Crystal  Space group  Case  Theory  Remark  Result  experiment
SrCaNCl  R3m  (11-20) surface plane, 11.2 Å thick  hybrid DFT (HSE06)  -  mean distance to the nearest neighbour 2.478 Å; distance between the film's outermost nuclei 9.852 Å; shortest distance between two atoms 2.252 Å  -
RhPdAs  P-62m  (10-10) surface plane, 11.1 Å thick  mBEEF  -  density of states within about 0.2 eV of the Fermi level 0.375 states/eV per atom  -
PdTa2Te6  C2/m  neutral palladium-on-tellurium antisite (PdTe) (site 3 of 3), 27-atom supercell, elemental reference states  PET-OMAD-S (machine-learned potential)  doubtful: it includes the strain energy of another functional's geometry  formation energy 1.18 eV  -
Sb4AsTe7  P-3m1  tellurium-site chlorine (ClTe) (site 4 of 4), 14.3% Cl doping  DFT (LDA)  -  density of states within about 0.4 eV of the Fermi level 0.364 states/eV per atom  -
ordered InTe0.25Se0.5S0.25  Pm  -  rev-vdW-DF2  -  bulk modulus 24 GPa  -
Pb2CdO2I2  -  oxygen-site fluorine (FO) in a sheet, 1 out of 10  DFT (LDA)  -  work function 3.43 eV  -
ordered Cd0.125Hg0.375Zn0.5S  P3m1  -  MS1  -  calculated widest gap near the Fermi level 0.626 eV; calculated gap between filled and empty levels 0.626 eV  -
WRhPtNi  I-4m2  -  DFT-PBEsol  -  lowest optical phonon at the zone centre (negative if imaginary) 134.7 cm⁻¹  -
Ba2ThCu2Se5  C2/m  neutral copper vacancy (VCu), 30-site supercell  DFT (r2SCAN)  -  mean outward shift of the defect site's first shell of neighbours 0.072 Å; largest shift of a host atom 0.135 Å  -
Ba2Pd4AuGe3  P-4m2  -  N12  -  density of states within about 0.4 eV of the Fermi level 0.545 states/eV per atom  -
ordered Sr0.8Ca0.2Te  I4/mmm  (110) surface plane, 13.1 Å thick  N12  -  electron affinity 2.43 eV  -
NaBC  P63/mmc  (11-20) surface plane, 5.6 Å thick  HISS  -  calculated smallest direct gap 1.902 eV  -
ordered InAs0.5Sb0.5  P4/nmm  (100) surface plane, 11.3 Å thick  HISS  -  calculated band gap 0.00 eV  InAs0.5Sb0.5 (alloy, zinc blende, F-43m): band gap 0.11 eV (film, 5 K, magneto-infrared transmission)
MgRhSi2  Cmcm  -  hybrid DFT (HSE06)  doubtful: it includes the strain energy of another functional's geometry  formation energy -0.62 eV per atom  -
AgCuZnSnTe4  I-4  zinc-site gold (AuZn), 1 out of 5  r²SCAN+SOC  doubtful: it includes the strain energy of another functional's geometry  substitution energy 1.00 eV  -
TaIr  Pmma  iridium-site niobium (NbIr) (site 1 of 2), 1 out of 12  DFT (r2SCAN)  -  density of states within about 0.4 eV of the Fermi level 0.740 states/eV per atom  -
ScNi4Ga  F-43m  Co substituting for Ni, 1 in 16  OFR2  doubtful: it includes the strain energy of another functional's geometry  substitution energy 0.41 eV  -
Sc4Ni2ZnGa  R-3m  (10-10) surface plane, 5.3 Å thick  DFT (r2SCAN)  -  mean distance to the nearest neighbour 2.601 Å; distance between the film's outermost nuclei 4.255 Å; shortest distance between two atoms 2.461 Å  -
LaPtGa2Al  Imm2  (100) surface, 4.3 Å film  DFT (r2SCAN)  -  work function 3.98 eV  -
ordered CdS0.2Se0.8  I-4  (100) surface plane, 19.1 Å thick  DFT (r2SCAN)  -  surface energy 0.67 J/m²  -
La2PtAl6Si4  R-3m  (10-11) surface plane, 7.2 Å thick  PET-OMat-S (machine-learned potential)  -  surface energy 1.11 J/m²  -
Ag2TeSe4  Pbam  selenium-site arsenic (AsSe) (2-fold site), 1 out of 16  DFT (r2SCAN)  doubtful: the cells may differ in a second way, such as a distortion that only some of them made, so their differences needn't come from the stated change  density of states within about 0.4 eV of the Fermi level 0.384 states/eV per atom  -
MgSeO4  I-4  -  DFT-PBEsol  -  bulk modulus 12 GPa  -
CoCuAl2  Fm-3m  neutral aluminum-on-cobalt antisite (AlCo), 32-site supercell  DFT-PBEsol  -  density of states within about 0.4 eV of the Fermi level 0.424 states/eV per atom  -
Cs2SrCdCl6  Fm-3m  neutral Cd-on-Sr antisite, 40-atom cell, from the pure elements  r²SCAN+D4  doubtful: it includes the strain energy of another functional's geometry  formation energy 4.41 eV  -
AuCu2  I41/amd  -  hybrid DFT (HSE06)  -  calculated band gap 0.00 eV  -
MoSSe  Pmmn  ultrathin sheet, 4L  r²SCAN+D3(BJ)  -  cleavage energy 0.47 J/m²  -
TaNb5W4Mo4  Amm2  -  DFT (r2SCAN)  -  volume 16.6 Å³ per atom  -
Nb2MoRu  Fm-3m  molybdenum-site tungsten (WMo), 1 out of 8  r²SCAN+rVV10  -  density of states within about 0.4 eV of the Fermi level 0.451 states/eV per atom  -
CdZnHg2Se3Te  Cm  -  hybrid DFT (HSE06)  -  hole mass (harmonic mean over directions) 0.161 m_e; energy of mixing from CdHg3Se3Te and CdZn3Se3Te in the R3m structure 2.117 meV/atom  -
Ni2AgCuAl4  Pmm2  -  EAM (force field)  -  volume 14.9 Å³ per atom  -
NaAlSe2  I-42d  (110) surface, 11.7 Å film  MVS  -  ionization potential 6.07 eV  -